{"formula": "BaNiO3", "sg": "P6_3mc", "case": "hafnium substitutional on barium (Hf_Ba), site fraction 1/6", "xc": "HSE12", "calculated width of the largest electronic gap close to E_F [eV]": 2.519, "calculated energy separation between the highest filled and lowest empty states [eV]": 0.278, "total spin moment per cell [μ_B]": 2, "largest local magnetic moment (spin contribution) [μ_B]": 0.888}
{"formula": "PdNi4In", "sg": "F-43m", "case": "copper substitutional on nickel (Cu_Ni), Cu doping level: 6.25%", "xc": "BEEF-vdW", "N(E) within ~0.4 eV of E_F [states/eV per atom]": 1.105}
{"formula": "MgRh2Zn3Si2", "sg": "P3m1", "case": "As substituting for Si (site 1 of 2), 1 in 8", "xc": "PBEsol", "substitution energy [eV]": 0.6}
{"formula": "L12 NbRh3", "xc": "PBEsol", "N(E) within ~0.4 eV of E_F [states/eV per atom]": 0.610}
{"formula": "Cu2SiSe3", "sg": "Imm2", "case": "(100) surface, 11.7 Å film", "xc": "r²SCAN+D3(BJ)-ATM", "ionization energy [eV]": 5.2}
{"formula": "MnNi5", "sg": "P-62m", "xc": "PET-OMat-S (machine-learned potential)", "remark": "without LO-TO splitting", "highest optical phonon frequency at Γ [cm^-1]": 287}
{"formula": "trirutile MgTa2O6", "case": "silver substitutional on magnesium (Ag_Mg), site fraction 1/4", "xc": "PBEsol", "remark": "doubtful", "substitution energy [eV]": 6.6}
{"formula": "Li4Sr3Si2N6", "sg": "C2/m", "xc": "HSE06", "calculated width of the largest electronic gap close to E_F [eV]": 3.215, "calculated energy separation between the highest filled and lowest empty states [eV]": 3.215}
{"formula": "TaMnIrRh", "sg": "I-4m2", "case": "neutral antisite manganese on the rhodium sublattice (Mn_Rh), 32-atom supercell, referenced to the pure elements", "xc": "SevenNet-l3i5 (machine-learned potential)", "formation enthalpy [eV]": 1.3}
{"formula": "MgZn6Se5Te2", "sg": "R3m", "case": "neutral vacancy on the selenium sublattice (V_Se) (site 3 of 5), 42-atom supercell, referenced to the pure elements", "xc": "PBEsol", "formation enthalpy [eV]": 3.6}
{"formula": "TaPd2Cu", "sg": "I4/mmm", "xc": "mBEEF", "remark": "doubtful: it includes the strain energy of another functional's geometry", "heat of formation [eV atom⁻¹]": -0.4}
{"formula": "Ti2CoPd", "sg": "P4/mmm", "case": "hafnium substitutional on titanium (Hf_Ti), site fraction 1/16", "xc": "SevenNet-l3i5 (machine-learned potential)", "substitution energy [eV]": -0.2}
{"formula": "Ge", "sg": "P-3m1", "case": "titanium on a lattice site (Ti_Ge), site fraction 1/36", "xc": "vdW-DF-cx", "calculated energy separation between the highest filled and lowest empty states [eV]": 0.182}
{"formula": "ThCr2Si2-type ErFe2Ge2", "sg": "I4/mmm", "case": "(100) surface, 3.9 Å film", "xc": "PBEsol", "calculated E_g [eV]": 0.0, "measured": "bulk ErFe2Ge2 (I4/mmm): band gap = 0 eV (metallic, no gap)"}
{"formula": "PbNbO3", "sg": "Pm-3m", "case": "neutral O vacancy, 40-atom cell", "xc": "r2SCAN", "average displacement of first-nearest-neighbor atoms away from the defect site [Å]": -0.070, "maximum change in position of a host atom [Å]": 0.331}
{"formula": "Sr2Pt4Si3", "sg": "C2", "case": "neutral vacancy on the platinum sublattice (V_Pt) (4-fold site), 36-atom supercell, referenced to the pure elements", "xc": "PBEsol", "formation enthalpy [eV]": 2.0}
{"formula": "Cr3Pd", "sg": "Pm-3n", "xc": "r2SCAN", "heat of formation [eV atom⁻¹]": 0.5}
{"formula": "Sr2MnGe2OS6", "sg": "P-421m", "case": "Sb substituting for Ge, 1 in 8", "xc": "r2SCAN", "remark": "not the ground state", "a-axis length [Å]": 9.564, "c-axis lattice parameter [Å]": 6.268, "average distance from the dopant site to its nearest neighbor [Å]": 2.160, "relative change in mean atomic volume [%]": 1.308}
{"formula": "Nb5Cr", "sg": "Cmmm", "case": "Zr substituting for Nb (site 2 of 3), 2.22% Zr", "xc": "r²SCAN+rVV10", "remark": "doubtful", "N(E) within ~0.4 eV of E_F [states/eV per atom]": 1.187}
{"formula": "NiTeO4", "sg": "Imma", "xc": "TASK", "remark": "not the ground state", "largest local magnetic moment (spin contribution) [μ_B]": 1.677}
{"formula": "WPt5Zn4", "sg": "P4/mmm", "case": "(110) slab, t_film = 3.9 Å", "xc": "r²SCAN+rVV10", "N(E) within ~0.2 eV of E_F [states/eV per atom]": 0.596}
{"formula": "KNaPH", "sg": "P3m1", "case": "(11-20) slab, t_film = 14.9 Å", "xc": "r2SCAN", "ionization energy [eV]": 2.9}
{"formula": "TiSe2O6", "sg": "P2_1/c", "xc": "r2SCAN", "mean Ti–neighbor distance (6 nearest neighbors) [Å]": 1.954}
{"formula": "AgBi3O4Br2", "sg": "Amm2", "case": "(110) slab, t_film = 5.9 Å", "xc": "HSE06", "E_vac − E_CBM [eV]": 2.7}